DFT results

At the HSE06 level, the (10-10) surface of Ir2Rh (P-3m1) (9.3 Å film) shows a workfunction of 5.19 eV.
According to r2SCAN, neutral V_Ca in cubic intermetallic CaAuAgIn (No. 216) (periodic cell with 32 atoms) has a N(E) within ~0.4 eV of EF of 0.384 states/eV per atom.
According to LDA, Sc2InAlC (P4/mmm) has a N(E) within ~0.4 eV of EF of 0.257 states/eV per atom.
At the HSE06+D3 level, V2O5 (C2/m) shows a calculated band-gap energy of 3.47 eV. Measurements on V2O5 (phase not stated) find an optical gap of 2.2 eV (undoped).
At the r2SCAN level, Pb_Ga in cubic intermetallic WCr4Ga (No. 216) (1 of 4 replaced) shows a N(E) within ~0.4 eV of EF of 0.715 states/eV per atom.
At the PBEsol level, the (11-20) face of rhombohedral gold chromium telluride (AuCrTe2) (No. 166) (thickness t = 3.9 Å) shows a N(E) within ~0.2 eV of EF of 0.398 states/eV per atom, a near-EF spin polarization of 100 % and a largest local spin magnetic moment μ_spin of 3.098 μB.
At the PBEsol level, Cr_Cu (site 2 of 3) in gamma-CuMoO4 (No. 2) (1 of 6 replaced) (remark: doubtful: the cell isn't fully relaxed) shows a cell spin magnetic moment of 5 μB and a largest local spin magnetic moment μ_spin of 2.210 μB.
According to r2SCAN0, a neutral Hg-on-Zn antisite (next to 2 Se and 2 Te) in Hg3Zn2Se2Te3 (Cm) (30-atom cell) has a calculated maximum gap around the Fermi energy of 1.284 eV and a calculated ε(lowest unoccupied) − ε(highest occupied) of 1.284 eV.
According to HSEsol, Zr_Ta in cubic intermetallic TaW7 (No. 200) (1 of 8 replaced) (remark: doubtful) has a N(E) within ~0.4 eV of EF of 0.408 states/eV per atom.
According to HLE17, neutral V_Ge (site 1 of 2) in tetragonal ScGe2TaO8 (No. 119) (periodic cell with 24 atoms) (remark: doubtful: differences from other cells or methods may come from unequal k-meshes, smearings or other settings) has a largest local spin magnetic moment μ_spin of 0.769 μB.
According to PBEsol, Ti_Zr (site 2 of 2) in rhombohedral strontium hafnium zirconium nitride (SrHfZr2N4) (No. 160) (1 of 8 replaced) has a substitution energy of 0.65 eV.
At the r2SCAN level, the (11-20) face of trigonal intermetallic MoRhCo2 (No. 156) (thickness t = 6.6 Å) shows a surface formation energy of 2.38 J/m^2.
According to HISS, the (100) face of tetragonal magnesium zinc oxide (MgZnO2) (No. 115) (thickness t = 4.9 Å) has a calculated band-gap energy of 4.36 eV. Measurements on MgZnO2 (alloy, P63mc) find a band gap of 4.5 eV (film).
At the r2SCAN+rVV10 level, trigonal tungsten ruthenium nickel silicide (W2RuNi2Si4) (No. 156) shows an enthalpy of formation of -0.07 eV/atom.
At the r2SCAN level, orthorhombic intermetallic PdAuAl2 (No. 31) (remark: doubtful: the cell and its end members may not have kept one structure) shows a formation energy referenced to the Pnma phases of AuAl and PdAl of -40.12 meV atom⁻¹.
At the rVV10 level, Bi_Te (next to 2 Hf and 1 Zr) in monoclinic Hf3ZrS5Te3 (No. 6) (1 of 6 replaced) shows a calculated ε(lowest unoccupied) − ε(highest occupied) of 0.000 eV.
According to TASK, the (010) face of monoclinic SrTeO4 (No. 13) (thickness t = 12.1 Å) has a CBM depth below vacuum of 2.18 eV.
At the PBEsol level, monoclinic magnesium tantalum vanadium oxide (MgTaVO6) (No. 8) shows a static dielectric constant ε0 of 34.4.
According to r2SCAN, a neutral Ni-on-Au antisite in Ni3AuC (Pm-3m) (35-atom cell, from the pure elements) has a formation enthalpy of 0.42 eV.
According to r2SCAN+D3(BJ), a two-dimensional crystal of tetragonal iron rhodium selenide (FeRhSe2) (No. 115) (2L) has a workfunction of 4.15 eV.
At the r2SCAN level, triclinic intermetallic Cs3SnBi3 (No. 1) shows a calculated band-gap energy of 0.00 eV.
At the LDA level, orthorhombic HMnOCl (No. 36) shows a largest local spin magnetic moment μ_spin of 4.781 μB.
At the rev-vdW-DF2 level, neutral V_Rh (5-fold site) in tetragonal intermetallic Sr2Rh3PtGa4 (No. 115) (periodic cell with 30 atoms) shows a N(E) within ~0.4 eV of EF of 0.459 states/eV per atom.
At the HSEsol level, Ba_La in rhombohedral perovskite LaCuO3 (1 of 8 replaced) shows a N(E) within ~0.4 eV of EF of 0.156 states/eV per atom.